First-principles data

With r2SCAN, we obtain for AgHg4 (space group Im-3m) an atomic volume of 27.4 A^3/atom. With r2SCAN, we obtain for KNaAl2Si2O8 (space group P1) an atomic volume of 13.6 A^3/atom. With r2SCAN, we obtain for AlRbGeO4 (space group Pna21) an atomic volume of 16.2 A^3/atom. Calculations on Ta4TiC3 (space group R-3m) with r2SCAN yield an atomic volume of 12.9 A^3/atom. Calculations on CaBrO4Cl (space group C2) with r2SCAN yield an atomic volume of 17.0 A^3/atom. With r2SCAN, we obtain for LiPO3 (space group Cc) an atomic volume of 13.8 A^3/atom. In the lab, LiPO3 (P21/c) shows a volume of 11.91 Å³/atom (diffraction). Calculations on PdK2As2 (space group Cmcm) with r2SCAN+rVV10 yield an atomic volume of 27.4 A^3/atom. With r2SCAN, we obtain for Zn6MoLi (space group Fm-3m) an atomic volume of 14.1 A^3/atom. With PBEsol, we obtain for Li8Pb5 (space group I4/mmm) an atomic volume of 20.2 A^3/atom. Calculations on NaBa2AgO4 (space group I4/mmm) with r2SCAN+rVV10 yield an atomic volume of 16.5 A^3/atom. Calculations on RbVCl6 (space group F-43m) with r2SCAN+rVV10 yield an atomic volume of 28.2 A^3/atom. Calculations on KNiO2 (space group I-42d) with r2SCAN+U yield an atomic volume of 14.8 A^3/atom.